Computed values

* Sr4Mg3Al [P4/mmm], (110) surface, 11.4 Å film: GGA-PBEsol calculated energy band gap 0.0 eV
* titanium molybdenum nitride TiMoN [I4$_{1}$md, No. 109], (110)-oriented surface, 7.4 Å slab: r²SCAN electron work function 3.5 eV
* ordered Li$_{3}$As$_{0.5}$Sb$_{0.5}$(11$\bar{2}$0) surface [P$\bar{6}$m2, No. 187], 4.5 Å slab: r²SCAN electron affinity 2.2 eV
* Sr2Ir3PtGa4 [P-4m2], neutral Pt-on-Ga antisite (site 1 of 3), 30-atom cell: GGA-PBEsol electronic DOS in a window of about ±0.4 eV centered on the Fermi energy 0.411 states/eV per atom
* Ba-Mg-Ag-In compound BaMgAg$_{2}$In$_{2}$ [P$\bar{3}$m1, No. 164]: r²SCAN electronic DOS in a window of about ±0.4 eV centered on the Fermi energy 0.454 states/eV per atom
* AlB$_{3}$N$_{4}$(11$\bar{2}$0) surface [R3m, No. 160], 4.0 Å slab: BEEF-vdW calculated energy band gap 1.0 eV
* Rh-Pt-Pd compound RhPtPd$_{6}$ [P4/mmm, No. 123], neutral Rh vacancy, 32 atoms/cell: r²SCAN average nearest-neighbor outward relaxation at the defect site -0.025 angstrom, maximum atomic displacement in the host lattice 0.032 angstrom
* niobium silicide Nb$_{3}$Si$_{2}$ [P4/mbm, No. 127], substitutional Sb on the Si site, sublattice concentration 1/12: HSE electronic DOS in a window of about ±0.4 eV centered on the Fermi energy 0.456 states/eV per atom
* Rh-Sn compound RhSn$_{2}$ [I4/mcm, No. 140], substitutional Ag on the Rh site, sublattice concentration 1/8: rev-vdW-DF2 (remark: doubtful: it includes the strain energy of another functional's geometry) energy of substitution 1.4 eV
* V-Al compound V$_{3}$Al [Fm$\bar{3}$m, No. 225], (110)-oriented surface, 4.2 Å slab: vdW-DF-C09 electron work function 4.2 eV
* titanium sulfide TiS [P6$_{3}$/mmc, No. 194], substitutional C on the S site, sublattice concentration 1/18: optB88-vdW (remark: doubtful: it includes the strain energy of another functional's geometry) energy of substitution 2.6 eV
* anatase TiO$_{2}$ [I4$_{1}$/amd, No. 141], substitutional Pd on the Ti site, sublattice concentration 1/10: HSE unit cell dimension a 3.781 angstrom, c-axis length 9.518 angstrom, mean dopant-site bond length (CN = 6) 1.968 angstrom, relative change in volume per atom 0.367 %
* ordered GeS$_{0.125}$Se$_{0.75}$Te$_{0.125}$ [P1, No. 1], substitutional Cl on the Se site (site 3 of 6), sublattice concentration 1/12: v2-sregTM calculated max. energy gap near E$_{F}$ 0.281 eV, calculated electronic gap between occupied and empty levels 0.000 eV
* Ir [P6$_{3}$/mmc, No. 194]: PET-MAD-S 1.6 (machine-learned potential) volume per atom 14 A^3/atom; vs experimental value: Ir (Fm-3m): volume = 14.15 Å³/atom (diffraction)
* 4Ha-TaSe$_{2}$, substitutional O on the Se site (site 3 of 4), dopant: O, 3.12%: r²SCAN+rVV10 (remark: doubtful: the cells may differ in a second way, such as a distortion that only some of them made, so their differences needn't come from the stated change) electronic DOS in a window of about ±0.4 eV centered on the Fermi energy 0.591 states/eV per atom
* Au [R$\bar{3}$m, No. 166], neutral O in an interstitial position, 27-atom supercell, referenced to the pure elements: SevenNet-l3i5 (machine-learned potential) (remark: doubtful: it includes the strain energy of another functional's geometry) E$_{f}$ 1.5 eV
* lanthanum cobalt copper carbide LaCo$_{3}$CuC [P6/mmm, No. 191], substitutional N on the C site, sublattice concentration 1/6: HSEsol electronic DOS in a window of about ±0.4 eV centered on the Fermi energy 0.346 states/eV per atom
* NbPd2Al3 [P4/mmm], (101) surface, 11.3 Å film: HSE (remark: doubtful) electronic DOS in a window of about ±0.2 eV centered on the Fermi energy 0.348 states/eV per atom
* Ti-Co-Al compound TiCo$_{2}$Al [P4/mmm, No. 123], substitutional Zr on the Ti site, sublattice concentration 1/8: r²SCAN energy of substitution 0.7 eV
* BaH$_{4}$O$_{2}$Br$_{2}$(001) surface [C2/c, No. 15], 11.4 Å slab: r²SCAN-L (remark: doubtful: it includes the strain energy of another functional's geometry) surface formation energy 0.2 J/m2
* Nb2Ni7 [C2/m], V substituting for Nb, 25% V: r²SCAN+rVV10 electronic DOS in a window of about ±0.4 eV centered on the Fermi energy 0.909 states/eV per atom
* CaCu3SiGe3O12 [R-3]: r²SCAN (remark: doubtful) hole eff. mass (directional harmonic avg.) 5.131 m₀
* Pd2AgSn [P4/mmm], neutral Pd-on-Sn antisite, 32-atom cell, from the pure elements: GGA-PBEsol E$_{f}$ 0.5 eV
* Re2 S1 Se1 Te2 [P-1, No. 2], two-dimensional crystal, 1-layer: r²SCAN+D3(BJ) calculated energy band gap 1.2 eV